DFT results

cubic Li3Sb, +2.4% [110]/[001] shear strain
functional: DFT (LDA)
theoretical Eg^dir: 2.228 eV
expt.: Li3Sb (Fm-3m): smallest direct gap = 3.1 eV (film, optical)

β-TeO3
functional: PBEsol on HSE06 bands+SOC
direction-averaged μe at 300 K: 101.8 cm² V⁻¹ s⁻¹
ab-plane electron mobility μe at T = 300 K: 91.77 cm² V⁻¹ s⁻¹
electron mobility along the c axis at 300 K: 121.9 cm² V⁻¹ s⁻¹
μe along the stress axis at 300 K: 121.9 cm² V⁻¹ s⁻¹
average μe perpendicular to the stress direction at T = 300 K: 91.77 cm² V⁻¹ s⁻¹

NbMoSeTe3 (space group P3m1)
functional: rVV10
remark: doubtful: two programs disagree under rVV10
net magnetic moment μ: 0.1 μB/atom

BaCdB2O5 (space group C2, monoclinic)
functional: DFT (PBEsol)
formation enthalpy: -2.4 eV per atom

Ni2InAuSn2 (space group P-4m2, tetragonal)
functional: BEEF-vdW
formation enthalpy: -0.1 eV per atom

LuCuSi (space group P63mc, hexagonal), under biaxial strain of +1% in the (0001) plane
functional: DFT (PBEsol)
remark: without LO-TO splitting
highest Γ-point phonon frequency: 319 1/cm

CaAsH (space group P21/m, monoclinic), lattice fixed to that of SrAsH
functional: DFT (r2SCAN)
softest optical mode frequency at q = 0 (negative if unstable): 73.25 1/cm

LiVF6 (space group Fm-3m, cubic)
functional: r2SCAN+D3(BJ)-ATM
average volume per atom: 13 Å³ per atom

HSbS2 (space group C2/m), +2.4% biaxial strain in the (010) plane
functional: DD-PBE0+SOC
theoretical band gap: 2.0 eV

Cu2ZnSiS2Se2 (space group Fmm2, orthorhombic)
functional: DFT (r2SCAN)
remark: without LO-TO splitting
highest Γ-point phonon frequency: 458 1/cm

NiGe (space group P213, cubic)
functional: PET-OMAD-S (machine-learned potential)
bulk modulus B0: 144 GPa

CsAuZnTe2 (space group Cmme, orthorhombic)
functional: DFT (PBEsol)
ε(0): 13

Sr3Ti2ZrO9 (space group P-3m1), +2.4% biaxial strain in the (0001) plane
functional: evGW@r2SCAN
theoretical Eg^dir: 4.781 eV

ZrMn2O6 (space group P-31m), at 10 GPa
functional: DFT (PBEsol)
remark: not the ground state
maximum spin magnetic moment on a single atom: 2.458 μB

BaCuP (space group P-6m2, hexagonal)
functional: DFT (PBEsol)
formation enthalpy: -0.8 eV per atom

Rb2CdF2I2 (space group I4/mmm, tetragonal), under biaxial strain of -1% in the (001) plane
functional: PBEsol+D3(BJ)
ΔE vs. the undeformed cell: 1.561 meV/atom
mean in-plane stress (negative in compression): -0.817 GPa

Na2TlPSe4 (space group I-42m, tetragonal)
functional: DFT (LDA)
average volume per atom: 26 Å³ per atom

Ga3P2As (space group I-4m2, tetragonal)
functional: SCAN
theoretical band gap: 1.6 eV

Pb5SnS5Se (space group P3m1), +3.6% biaxial strain in the (0001) plane
functional: PET-MAD-S 1.6 (machine-learned potential)
softest optical mode frequency at q = 0 (negative if unstable): -48.11 1/cm

ZrTiSe2S2 (space group P2/m, monoclinic)
functional: DFT (LDA)
mean density of states in a window of roughly ±0.4 eV centred on EF: 0.239 states/eV per atom

Y3Zn2CdIn6 (space group C2/m), -1% uniaxial strain along [010]
functional: DFT (PBEsol)
remark: without LO-TO splitting
highest Γ-point phonon frequency: 192 1/cm

NaMgLa2 (space group Pmm2, orthorhombic)
functional: r2SCAN+SOC
mean density of states in a window of roughly ±0.2 eV centred on EF: 0.911 states/eV per atom
mean magnitude of the group velocity on the Fermi surface: 3.674 10⁵ m/s

ordered MgS0.25Te0.75 (space group P3m1, trigonal)
functional: DFT (r2SCAN)
average volume per atom: 31 Å³ per atom

InGa2Al2P5 (space group I-4m2), on the lattice of InGa2Al2As5
functional: HSE12s
theoretical band gap: 1.9 eV